formula; symmetry; system; method; remark; highest-frequency Γ mode without LO–TO splitting [1/cm]; measured
SrAl2HfO6; #164; -; MACE-MPA-0 (machine-learned potential); without LO-TO splitting; 927; -
Ruddlesden-Popper Ba2SnO4; I4/mmm; -1.2% biaxial strain in the (001) plane; PBE; without LO-TO splitting; 600; -
C11b TaNi2; -; -; PBE; without LO-TO splitting; 249; -
Nb2S5; #55; -; PET-MAD-S 1.6 (machine-learned potential); without LO-TO splitting; 497; -
Pb2MgSe2Te; P-3m1; +2.4% uniaxial strain along [0001]; PET-MAD-S 1.6 (machine-learned potential); without LO-TO splitting; 220; -
MgZnSSe; P3m1; +1.2% biaxial strain in the (0001) plane; PBEsol; without LO-TO splitting; 342; -
ordered Sc0.5In0.5N; #156; -; PET-MAD-S 1.6 (machine-learned potential); without LO-TO splitting; 557; -
zinc-blende GaN; F-43m; at 6 GPa; PBEsol; without LO-TO splitting; 558; GaN (F-43m) at ambient pressure: highest zone-centre phonon 552 cm⁻¹